* As2In5P2Sb in Cm, point defect P_As^{0} (site 2 of 2), 30-atom simulation cell: LDA theoretical HOMO-LUMO gap 0.000 eV
* InN4Sc2Y in I-4m2, point defect Pb_Sc (site 2 of 2), 1 out of 8: PBE (remark: doubtful) cell spin magnetic moment 0.364 μB, largest atomic spin magnetic moment 0.063 μB
* Si4H, sheet: PBEsol electron affinity (EA) 3.89 eV
* BC7Cs in Amm2, point defect Va_B^{0}, 36-atom simulation cell: PBEsol cell spin magnetic moment 1 μB, largest atomic spin magnetic moment 0.311 μB
* SSb6Se4Te4 in Cm, point defect S_i^{0}, 30-atom supercell, referenced to the pure elements: rVV10 ΔEf 1.01 eV
* AlMo2N4W in P1, point defect S_N (next to 1 Mo and 2 W), 1 out of 12: PBE length of lattice vector a 3.075 angstrom, lattice constant b 5.595 angstrom, lattice constant c 6.485 angstrom, ⟨dNN⟩ (dopant site, 3-fold coordination) 2.419 angstrom, change in average atomic volume -0.973 %
* alpha-SnO in P4/nmm, neutral Sn vacancy, under -0.75% of biaxial strain in the (001) plane, 32-atom cell: optB88-vdW D(E) averaged from about 0.4 eV below to about 0.4 eV above EF 0.118 states/eV per atom
* HfO6PbSrZr in R3m: PBEsol (remark: doubtful: the cell and its end members may not have kept one structure) mixing energy relative to Pb2HfZrO6 and Sr2HfZrO6 in the R3m structure 2.924 meV/atom
* NbWMo2 in Cmm2: PBE bulk modulus B0 247 GPa
* MoS4W in P-3m1: HSE06 theoretical widest DOS gap near the Fermi level EF 1.345 eV, theoretical HOMO-LUMO gap 1.345 eV; vs experiment: MoS4W (alloy, P63/mmc): band gap 1.4 eV (photoluminescence at ambient conditions)
* CrN3Sr3 in P63/m: r²SCAN length of lattice vector a 7.789 angstrom, lattice constant c 5.225 angstrom, theoretical density 4.317 g/cm³, mean NN distance 2.131 angstrom, closest atom–atom distance 1.728 angstrom; vs experiment: a = 7.724, c = 5.249 Å (single crystal, single-crystal X-ray diffraction)
* Ge6S5SeSn3Te3 in P31m: GLLB-SC effective mass of electrons 0.27 m_e
* CdInSb2Sr in P3m1: LAK D(E) averaged from about 0.4 eV below to about 0.4 eV above EF 0.265 states/eV per atom
* wurtzite BP(11-20) surface in P63mc, 11.2 Å thick: PBE surface energy per unit area 1.61 J/m2
* AgCs5S2Se in Cm: PBEsol hole effective mass (harmonic mean over directions) 2.495 m_e
* MgHgS2 in P4/mmm, (110) surface, 10.9 Å film: LDA (remark: doubtful: it includes the strain energy of another functional's geometry) surface energy per unit area 0.56 J/m2